Computed values

Within r2SCAN, Fe<sub>5</sub>Ni<sub>6</sub>Ge (Immm) is found to have a theoretical density of 8.59 g cm⁻³, an energy above the lowest-energy combination of other phases of 21 meV atom⁻¹, an energy of cohesion of 4.71 eV per atom and an electronic DOS g(E<sub>F</sub>) of 0.52 per eV per atom. a SmBiO<sub>4</sub>(021) slab (C2/c) was studied in r2SCAN (remark: 4f levels left out), where its semilocal electron affinity χ = E<sub>vac</sub> − E<sub>C</sub> equals 5.25 eV and its semilocal IP equals 6.49 eV. a Zn<sub>5</sub>Se<sub>4</sub>S(01-120) slab (R3m) was studied in r²SCAN+rVV10, where its semilocal electron affinity χ = E<sub>vac</sub> − E<sub>C</sub> equals 4.04 eV and its semilocal IP equals 5.94 eV. A neutral S vacancy in Cu2GeTe2S (Imm2) (S-rich) was studied in r2SCAN, where its formation energy equals 1.80 eV. Within r2SCAN, the S<sub>i</sub> defect in HfNb<sub>3</sub>C<sub>4</sub> (Pm-3m) is found to have a change in total magnetic moment of the cell on adding one S atom of 0.00 μ_B. Within r2SCAN, Sc<sub>4</sub>Bi<sub>3</sub> (I-43d) is found to have a largest local moment of 0.53 μ_B, a net magnetization of 0.20 T, a Fermi-level spin polarization magnitude of 99 % and an energy of the lowest non-ferromagnetic order relative to the ferromagnetic state of 49 meV per magnetic atom. The V<sub>O</sub><sup>0</sup> defect in γ-Fe<sub>2</sub>WO<sub>6</sub> was studied in r2SCAN, where its vacancy-induced change in total magnetic moment equals 0.25 μ_B. Sm<sub>8</sub>Pd<sub>7</sub>PbSb<sub>16</sub> (I-4m2) was studied in r2SCAN, where its bulk modulus B equals 74 GPa. Au<sub>2</sub>S (Pn-3m) was studied in r2SCAN, where its theoretical density equals 9.62 g cm⁻³, its energy above the lowest-energy combination of other phases equals -28 meV atom⁻¹ and its energy of cohesion equals 3.38 eV per atom. In experiments on Au2S (Pn-3m), the density is 11 g/cm³ (cubic, 298 K). a Cd<sub>5</sub>Te<sub>4</sub>S(11-26) slab (R3m) was studied in r²SCAN+rVV10, where its surface formation energy equals 0.50 J m⁻². Ca<sub>5</sub>Si<sub>2</sub>N<sub>6</sub> (C2/c) was studied in r2SCAN, where its volume per atom equals 14.2 Å³/atom. Experimentally, Ca5Si2N6 (C2/m) has a volume of 14.34 Å³/atom (293 K, diffraction). Within r²SCAN+U, La<sub>9</sub>Ni<sub>5</sub>O<sub>19</sub> (Fmm2) is found to have a theoretical density of 6.51 g cm⁻³ and an energy above the lowest-energy combination of other phases of 66 meV atom⁻¹. Within r2SCAN, a dilute Pd impurity in W is found to have a solution energy of Pd on the W site of 1.49 eV, a W-site substitutional solution enthalpy of Pd at solute saturation of 1.61 eV, a ΔV per Pd-for-W substitution of -0.6 Å^3 and a Pd–vacancy binding energy for Pd on the W site of 0.63 eV. 2H-CuAlO<sub>2</sub> (P6<sub>3</sub>/mmc) was studied in HSE06, where its net magnetization equals 0.00 μB per atom. LiPt2Bi4 (R-3m) was studied in optB86b-vdW, where its volume per atom equals 24.8 Å³/atom. Within HSE06 with spin-orbit coupling where it matters, averaged at 300 K, over all directions, HoAgTe<sub>2</sub> (P-42<sub>1</sub>m) (remark: without spin-orbit coupling) is found to have an avg. m<sub>h</sub>* at the HSE06 level of 0.41 m_0.